Calculated properties

[DFT-r2SCAN] cubic V₆CoPd (space group Pm3̄): stiffness matrix element C11 = 395 GPa, stiffness matrix element C12 = 119 GPa, stiffness matrix element C44 = 81.4 GPa
[DFT-r2SCAN] tetragonal NiRuP (space group P4/nmm): spectral width of the hyperbolic regime = 0.00 eV, interband ε_2 averaged over 800–2500 nm = 35
[DFT-r2SCAN] monoclinic SrTh(PO₄)₂ (space group C2): energy separation between the two highest valence bands = 0.18 eV
[DFT-r2SCAN] hexagonal LaPt₄B (space group P6/mmm): bare conduction-electron plasma energy E_p = 3.90 eV, minimum unscreened plasma energy over polarizations = 2.68 eV, lowest-energy plasmon = 19.50 eV, negative of the ratio of the real to the imaginary part of the permittivity at 633 nm = 0.13, solar energy absorption of an opaque layer = 40 %, light transmittance τ_v of a 10 nm layer = 21 %
[r2SCAN+U] SrMo4O12 (space group Im-3m): total magnetic moment per atom = 0.03 μB per atom
[r2SCAN+rVV10] tetragonal ZnTe (space group P4₂/mnm): average volume per atom = 29.6 A^3/atom; vs measured: ZnTe (F-43m): volume 28.08 Å³/atom (diffraction)
[DFT-r2SCAN] hexagonal LiDySn (space group P6₃mc): average net Bader charge per Li atom = 0.84 e, average net Bader charge per Dy atom = 1.44 e, average net Bader charge per Sn atom = -2.28 e
[DFT-r2SCAN] tetragonal Ni₂IrGa (space group P4/mmm): bare conduction-electron plasma energy E_p = 5.20 eV, minimum unscreened plasma energy over polarizations = 5.06 eV, lowest-energy plasmon = 18.18 eV, negative of the ratio of the real to the imaginary part of the permittivity at 633 nm = 0.10, solar energy absorption of an opaque layer = 35 %, light transmittance τ_v of a 10 nm layer = 20 %